With DFT-PBE, we obtain for Pd1 Pt1 Si2 (Pmc2<sub>1</sub>) an enthalpy of formation of -0.6 eV/atom.

Calculations on Al6 Nb1 W1 (P4/mmm) with DFT-r2SCAN yield an enthalpy of formation of -0.3 eV/atom.

With PBE0, we obtain for ordered In<sub>0.5</sub>Al<sub>0.5</sub>As<sub>0.25</sub>P<sub>0.25</sub>Sb<sub>0.5</sub> (Pmm2) (uniaxial [100] strain of -1.5%) a calculated bandgap energy of 1.3 eV.

Calculations on ordered SrHf<sub>0.5</sub>Zr<sub>0.5</sub>O<sub>3</sub> (P4/mbm) (+2.4% equibiaxial strain in (001), other strain components zero) with HSE06@PBE yield a calculated minimum direct energy gap of 5.513 eV.

Calculations on ordered Sr<sub>0.5</sub>Ca<sub>0.5</sub>S<sub>0.5</sub>Te<sub>0.5</sub> (R3m) with DFT-PBE yield an average electron effective mass of 0.40 m0.

Calculations on CuAu-ordered Ga2AsP (P-4m2) (-3% biaxial strain in the (001) plane) with DFT-PBEsol yield a hole effective mass (harmonic mean over directions) of 0.152 m0, a strain energy of 16.80 meV atom⁻¹ and an average in-plane stress (σ<sub>xx</sub> + σ<sub>yy</sub>)/2 (tensile > 0) of -4.267 GPa.

Calculations on In1 O7 Si2 Y1 (C2) (uniaxial [001] strain of -2%) with DFT-PBE yield a cell volume per atom of 13 A^3/atom.

Calculations on RuO2 (P42/mnm) (at 9 GPa) with DFT-PBEsol yield a volume change of -2.976 %.

Calculations on B1 P1 S4 (I222) (+3.6% equibiaxial strain in (001), other strain components zero) with PBEsol+D3 yield a calculated minimum direct energy gap of 1.813 eV. Experiment gives unstrained B1 P1 S4 (alloy, Ibam) a band gap of 3.3 eV (UV-vis-NIR spectroscopy).

With MACE-MPA-0 (machine-learned potential), we obtain for Ba2AgSb (Fm-3m) (+1% biaxial strain in the (110) plane, other dimensions held) a lowest zone-center optical phonon frequency (negative if imaginary) of 55.24 cm-1.

With DFT-PBEsol, we obtain for C1 Nb2 O1 (Imm2) a cell volume per atom of 11 A^3/atom.

With DFT-PBEsol, we obtain for Al1 Ga1 In1 P3 (P3m1) (remark: doubtful) a total (electronic + ionic) dielectric constant of 13.

With GW (G₀W₀@PBE), we obtain for As1 Mg3 P1 (Pmm2) (+3% equibiaxial strain in (001), other strain components zero) a calculated minimum direct energy gap of 1.748 eV.

With DFT-PBEsol, we obtain for Ni2 Pd1 Ru1 Si4 (Pm) (uniaxial [010] strain of +1.5%) a cell volume per atom of 13 A^3/atom.

Calculations on Al2 O3 (R3m) (uniaxial [0001] strain of +1.2%) with PBE+D4 yield an average electron effective mass of 0.36 m0.

Calculations on F2 S1 Ta1 (P4/mmm) (biaxially strained by +1% in the (001) plane) with PET-MAD-S 1.6 (machine-learned potential) yield a strain energy of 3.161 meV atom⁻¹ and an average in-plane stress (σ<sub>xx</sub> + σ<sub>yy</sub>)/2 (tensile > 0) of 2.566 GPa.

With DFT (LDA), we obtain for ordered Pt<sub>2</sub>Ge<sub>0.75</sub>Si<sub>0.25</sub> (P-6m2) a DOS within ~0.4 eV of E<sub>F</sub> of 0.445 states/eV per atom.

With SCAN, we obtain for SnSi2C3 (I-4m2) (-2.4% biaxial strain in the (001) plane) an average electron effective mass of 0.30 m0.

Calculations on In1 S1 (Fm-3m) with DFT-r2SCAN yield a cell volume per atom of 22 A^3/atom. In the lab, In1 S1 (Pnnm) shows a volume of 23.29 Å³/atom (diffraction).

Calculations on Mo2 N1 (P6<sub>3</sub>/mmc) with DFT-PBE yield a density ρ of 9.415 g cm⁻³, an average nearest-neighbor distance of 2.169 Å, a cell parameter a of 2.867 Å, a unit-cell parameter c of 10.20 Å and an average distance from the Mo site to its 3 nearest neighbors of 2.169 Å. Measurements on Mo2 N1 (fcc, Fm-3m) find a density of 9.46 g/cm³.

With DFT (LDA), we obtain for ordered Si<sub>0.5</sub>Ge<sub>0.5</sub> (P-3m1) (uniaxial [0001] strain of -3%) (remark: doubtful: the gap is so narrow that the bands may be inverted) an average electron effective mass of 0.32 m0.

With DFT-r2SCAN, we obtain for C2 Nb1 Si1 (P3m1) (remark: doubtful: it includes the strain energy of another functional's geometry) an enthalpy of formation of -0.1 eV/atom.

With DFT-PBE, we obtain for Zn2SSe (P3m1) (+0.5% biaxial strain in the (0001) plane) an average electron effective mass of 0.13 m0.

With DFT-PBEsol, we obtain for MgZnO2 (P3m1) a direction-averaged optical dielectric constant of 3.770.

With vdW-DF-cx, we obtain for cubic Mg<sub>2</sub>Sn a lowest zone-center optical phonon frequency (negative if imaginary) of 182.2 cm-1.

Calculations on 4H-Ge with vdW-DF-cx yield a cell volume per atom of 24 A^3/atom. In the lab, Ge (Fd-3m) shows a volume of 22.63 Å³/atom (diffraction).

Calculations on S3 Se1 Sn1 V1 (P3m1) (uniaxial [1-100] strain of -3.6%) with PBE+D3(BJ) yield a cell parameter a of 3.433 Å, a unit-cell parameter c of 11.61 Å, a density ρ of 4.714 g cm⁻³, an average nearest-neighbor distance of 2.468 Å, a smallest first-neighbour distance of selenium of 2.652 Å and a longest Se–neighbour distance in the first coordination sphere of 2.654 Å.

With PBE+D3(BJ), we obtain for AlBAs2 (P-6m2) a density ρ of 3.703 g cm⁻³, an average nearest-neighbor distance of 2.193 Å, a cell parameter a of 3.799 Å, a unit-cell parameter c of 6.733 Å and an average distance from the As site to its 3 nearest neighbors of 2.193 Å.

Calculations on Hf2 K1 O6 Y1 (P4/mmm) with DFT-PBEsol yield a cell volume per atom of 13 A^3/atom.

With DFT-PBEsol, we obtain for O2 Si1 (Cc) (uniaxial [010] strain of -3.6%) a calculated bandgap energy of 5.7 eV. Experimentally, unstrained O2 Si1 (amorphous, fused silica) has a band gap of 9.0 eV (298 K).

Calculations on MgCdZn2O4 (P3m1) (+2.25% biaxial strain in the (11-20) plane) with PBE0@PBE yield a calculated bandgap energy of 2.7 eV.

With DFT (LDA), we obtain for WC-type NbN (P-6m2) (biaxially strained by -1.6% in the (10-10) plane) a DOS within ~0.2 eV of E<sub>F</sub> of 0.126 states/eV per atom.